Cd2ZnSe2Te in P3m1 was studied in PET-MAD-S 1.6 (machine-learned potential), where its bulk modulus equals 47 GPa. Within TM, CeScSi in I4/mmm is found to have a density of electronic states g(E) within roughly 0.2 eV on either side of the Fermi level of 2.514 states/eV per atom, a DOS spin polarization near E_F of 51.01 % and a largest on-site spin moment of 0.871 μ_B. In experiments on CeScSi (P-1), the ordered moment is 1.51 μB (for Ce, 1.5 K, neutron powder diffraction). Within DFT (PBEsol), LaSc3InN5 in Imm2 (remark: without LO-TO splitting) is found to have an ω_max(Γ) of 571 cm⁻¹. AlSb in P63/mmc (+1% biaxial strain in the (0001) plane) was studied in DFT-LDA, where its frequency of the lowest Γ-point optical mode (negative values denote imaginary frequencies) equals 106.9 cm⁻¹.